Calculated properties

- CsCaI2Br (Pmmm): RPBE calculated lowest direct band-gap energy E_dir 3.848 eV
- wurtzite silicon carbide, +3% equibiaxial strain in (0001), other strain components zero: GW (G0W0 from PBE) calculated lowest direct band-gap energy E_dir 4.548 eV [measured: unstrained SiC (3C, F-43m): smallest direct gap 6.0 eV (298 K)]
- SrCaZrTiO6 (I-4), uniaxially strained by -1% along [100]: DFT-PBEsol calculated lowest direct band-gap energy E_dir 2.901 eV
- ordered Sc0.5In0.5N (I4_1/amd): DFT-PBEsol calculated lowest direct band-gap energy E_dir 1.734 eV
- sodium niobate (Amm2): GW (G0W0 from LDA) calculated lowest direct band-gap energy E_dir 4.556 eV [measured: NaNbO3 (Pbcm): smallest direct gap 4.45 eV (295 K, spectroscopic ellipsometry)]
- silver nitrate (R3m), lattice parameters set to KNO3 values: HSE06@PBE calculated lowest direct band-gap energy E_dir 4.035 eV
- ordered In0.5Al0.5Sb (Cm), -1.5% biaxial strain parallel to (010): HSE06@PBE calculated lowest direct band-gap energy E_dir 0.999 eV
- MoO3, sheet: DFT-HSE06 calculated lowest direct band-gap energy E_dir 4.208 eV
- Sn3SSe5, nanosheet, isotropic in-plane strain of +2%: HSE03 calculated lowest direct band-gap energy E_dir 1.403 eV
- Ga2AlBP4 (Pm): DFT (LDA) calculated lowest direct band-gap energy E_dir 0.717 eV
- rubidium lead iodide (Pm-3m), P = 2 GPa: HSE06@PBE calculated lowest direct band-gap energy E_dir 0.873 eV
- CuAlTi2O6 (R3): DFT-HSE06 calculated lowest direct band-gap energy E_dir 2.247 eV
- GeO2 (P6222), on the lattice of TiO2: DFT-PBE calculated lowest direct band-gap energy E_dir 1.190 eV [measured: unstrained GeO2 (rutile, P42/mnm): band gap 4.68 eV]
- ordered Hg0.5Zn0.5Te (P3m1): B3PW91 calculated lowest direct band-gap energy E_dir 1.000 eV
- CdHgS2 (P3m1), -3.6% biaxial strain in the (10-10) plane, other dimensions held: DFT-PBEsol calculated lowest direct band-gap energy E_dir 0.224 eV
- ferruccite (sodium tetrafluoroborate) (Cmcm), -0.5% biaxial strain parallel to (100): HSE06@PBE calculated lowest direct band-gap energy E_dir 10.61 eV
- ordered PbS0.5Se0.5 (R-3m): DFT-PBE calculated lowest direct band-gap energy E_dir 0.265 eV [measured: PbS0.5Se0.5 (alloy, Fm-3m): band gap 0.33 eV (300 K)]
- PbGeSiO6 (P2): HSE06@PBE calculated lowest direct band-gap energy E_dir 3.365 eV
- wurtzite GaP (P63mc), +1.6% biaxial strain in the (10-10) plane: PBE0@PBE calculated lowest direct band-gap energy E_dir 2.656 eV [measured: GaP (P63mc): band gap 2.19 eV (nanostructure, film, 10 K, photoluminescence excitation)]
- CuPt-ordered InAlP2 (R3m): GW (G0W0 from PBE) calculated lowest direct band-gap energy E_dir 2.375 eV [measured: Al0.5In0.5P (alloy, F-43m): smallest direct gap 2.69 eV (film, 5 K)]
- elpasolite Cs2LiYCl6 (Fm-3m): HSE03 calculated lowest direct band-gap energy E_dir 6.116 eV [measured: band gap 7.5 eV (estimate from optical spectroscopy)]
- ScGaAl2O6 (Cm), lattice parameters set to GdGaAl2O6 values: HSE06+D3(BJ) calculated lowest direct band-gap energy E_dir 4.845 eV
- lithium indium oxide (P4/nmm), -1.5% biaxial strain parallel to (001): DFT (LDA) calculated lowest direct band-gap energy E_dir 1.158 eV
- Sc3In2AlN6 (P3m1), -0.75% biaxial strain parallel to (0001): DFT (LDA) calculated lowest direct band-gap energy E_dir 1.093 eV
- BST50 (Pm), uniaxially strained by -3% along [100]: DFT-PBE calculated lowest direct band-gap energy E_dir 2.439 eV [measured: BaSrTi2O6 (alloy, Pm-3m): smallest direct gap 3.96 eV (film, optical transmittance)]
- zinc-blende GaAs (F-43m), at 4 GPa: GW (G0W0 from PBE) calculated lowest direct band-gap energy E_dir 1.088 eV [measured: GaAs (sphalerite, F-43m) at ambient pressure: band gap 1.43 eV (at Γ)]
- BiCuSeO (P4/nmm), P = 2.5 GPa: DFT-HSE06 calculated lowest direct band-gap energy E_dir 1.355 eV
- ordered Mg0.6Cd0.4O (Immm), +2% biaxial strain parallel to (001): DFT-r2SCAN calculated lowest direct band-gap energy E_dir 2.471 eV
- Cs4LiAgV2O8 (Cm): DFT-HSE06 calculated lowest direct band-gap energy E_dir 4.737 eV
- Li3CuO3 (P4_2/mnm), -1.5% biaxial strain parallel to (001): B3LYP calculated lowest direct band-gap energy E_dir 3.194 eV
- lead sulfide (P6_3mc): DFT-HSE06 calculated lowest direct band-gap energy E_dir 0.793 eV [measured: PbS (rocksalt, Fm-3m): smallest direct gap 0.41 eV (300 K)]
- ordered Mo0.75W0.25S2, nanosheet: DFT-PBE calculated lowest direct band-gap energy E_dir 1.690 eV